When Cd₂Sn₂S₃Te (#47) (at 4 GPa) is calculated with DFT-PBE, the longest center-to-vertex distance in the Te coordination polyhedron is 2.956 Å and the relative volume variation is -6.133 %.
When CGeSi₁₄ (#111) is calculated with optB88-vdW, the computed band gap is 0.2 eV.
We ran DFT-r2SCAN on LaMnSi (#129) (remark: doubtful: it includes the strain energy of another functional's geometry) and found that its formation energy per atom is -0.5 eV/atom.
When Ta₃Fe₃S₈ (#166) (at the lattice parameters of Ru₃Fe₃S₈) is calculated with DFT-PBE (remark: doubtful), the average distance from each atom to its closest neighbor is 2.200 Å and the avg. NN distance at the Ta site (6 neighbors) is 2.445 Å.
When YScN₂ (#8) is calculated with DFT (LDA) (remark: doubtful: it includes the strain energy of another functional's geometry), the formation energy per atom is -2.2 eV/atom.
We ran DFT-PBEsol on layered LCO and found that its cell volume per atom is 8 Å3/atom. Experimentally, it has a volume of 8.04 Å³/atom (298 K, diffraction).
We ran EAM (force field) on CoPdNi₂ (#119) and found that its cell volume per atom is 12 Å3/atom.
When Ga₂NP (#156) is calculated with MACE-MPA-0 (machine-learned potential), the C44 is 41.19 GPa.